First-principles data

| compound | space group | case | method | result | experiment |
|---|---|---|---|---|---|
| YNi | P63/mmc | - | r2SCAN meta-GGA | lattice constant a 4.359 Å; lattice constant c 5.017 Å; density 5.937 g/cm³; mean distance to the nearest neighbour 2.660 Å; mean distance from Ni to its 8 nearest neighbours 2.736 Å | - |
| ScCu2Ag3 | Imm2 | - | r2SCAN meta-GGA | lattice constant a 4.998 Å; lattice constant b 5.402 Å; lattice constant c 7.215 Å; density 8.450 g/cm³; mean distance to the nearest neighbour 2.673 Å; mean distance from Sc to its 16 nearest neighbours 3.065 Å | - |
| Po2Bi2S | - | sheet, two layers, parallel, Po over S | HSE06+D3 | lattice constant a 4.292 Å; mean distance to the nearest neighbour 3.040 Å; height between the outermost atoms 17.29 Å; spacing of the two layers' centres 10.19 Å | - |
| O1-NiO2 | P-3m1 | - | r²SCAN+rVV10 | lattice constant a 2.772 Å; lattice constant c 4.335 Å; density 5.221 g/cm³; mean distance to the nearest neighbour 1.856 Å; mean distance from Ni to its 6 nearest neighbours 1.856 Å | - |
| TiMoSe2Te2 | P3m1 | - | r²SCAN+rVV10 | lattice constant a 3.520 Å; lattice constant c 26.90 Å; density 6.407 g/cm³; mean distance to the nearest neighbour 2.634 Å; mean distance from Ti to its 6 nearest neighbours 2.619 Å | - |
| RbZnP | P63/mmc | - | DFT (PBEsol) | lattice constant a 4.062 Å; lattice constant c 10.71 Å; density 3.947 g/cm³; mean distance to the nearest neighbour 2.750 Å; mean distance from P to its 3 nearest neighbours 2.345 Å | - |
| Na2GeO3 | Cmc21 | - | HSE06 hybrid DFT | lattice constant a 10.87 Å; lattice constant b 6.240 Å; lattice constant c 4.929 Å; density 3.310 g/cm³; mean distance to the nearest neighbour 1.923 Å; mean distance from Ge to its 4 nearest neighbours 1.762 Å | a = 10.845, b = 6.224, c = 4.918 Å (diffraction, on the paper's own axes), density = 3.31 g/cm³ (295 K) |
| 4H-ZnS | - | - | r2SCAN meta-GGA | lattice constant a 3.808 Å; lattice constant c 12.46 Å; density 4.137 g/cm³; mean distance to the nearest neighbour 2.333 Å; mean distance from S to its 4 nearest neighbours 2.333 Å | a = 3.82, c = 12.48 Å (4H); ZnS (phase not stated): density = 4.09 g/cm³ (Irtran 2) |
| AgAlS2 | P3m1 | - | HSE06 hybrid DFT | lattice constant a 3.519 Å; lattice constant c 6.858 Å; density 4.492 g/cm³; mean distance to the nearest neighbour 2.413 Å; mean distance from Ag to its 4 nearest neighbours 2.645 Å | a = 3.5, c = 6.84 Å (diffraction); AgAlS2 (chalcopyrite, I-42d): density = 3.94 g/cm³ |